Calculated properties

* AgHg2GaS4 [Pmn21]: r²SCAN+rVV10 bulk elastic modulus 64 GPa
* α-LiGaO2: G0W0@r²SCAN bandgap calculated with G0W0 7.01 eV [measured: LiGaO2 (Pna21): band gap 5.6 eV (powder, optical band gap)]
* CaTa2Ir2 [I4/mmm], (001) slab: DFT (r2SCAN) (remark: on (001), C next to Ir, H to Ir and Ta) final-state energy for CH4 dissociation onto adjacent sites (r2SCAN) -0.42 eV
* TeSeO4 [Ima2]: hybrid DFT (HSE06) volume 16.2 Å³ per atom [measured: TeSeO4 (P1): volume 15.14 Å³/atom (diffraction)]
* cubic PbTiO3 [Pm-3m]: derived from a search for surface states (r²SCAN) (remark: the crystal distorts in a learned potential) fraction of the bulk semilocal band gap retained at the surface 99 %
* chalcopyrite AgAlSe2 [I-42d]: AFQMC on the volume (with the RPA's size correction and r²SCAN's curve) V_AFQMC 24.32 Å³ per atom, AFQMC bulk modulus 61 GPa [measured: volume 23.83 Å³/atom (diffraction)]
* NaLaTiO4 [P4/nmm]: evGW0 from r²SCAN minimum direct band gap (evGW0) 5.44 eV
* Ag2MgSiTe4 [I-42m]: r²SCAN+rVV10 density ρ 5.25 g/cm3, E_compound − E_competing phases 30 meV atom⁻¹, cohesion energy 3.17 eV/atom
* ZrFe2Si2 [I4/mmm], spin-unpolarized: DFT (r2SCAN) computed energy gap 0.00 eV
* Ba3Hf2Se7 [I4/mmm]: r²SCAN+rVV10 heat of formation -1.97 eV/atom
* Li12Cd6In [R-3]: DFT (r2SCAN) heat of formation -0.23 eV/atom
* orthorhombic Cu2ZnGeS4: r²SCAN+rVV10 computed energy gap 0.91 eV [measured: band gap 2.07 eV (wurtz-stannite, indirect, E parallel to a, extrapolated to 0 K, polarised optical absorption)]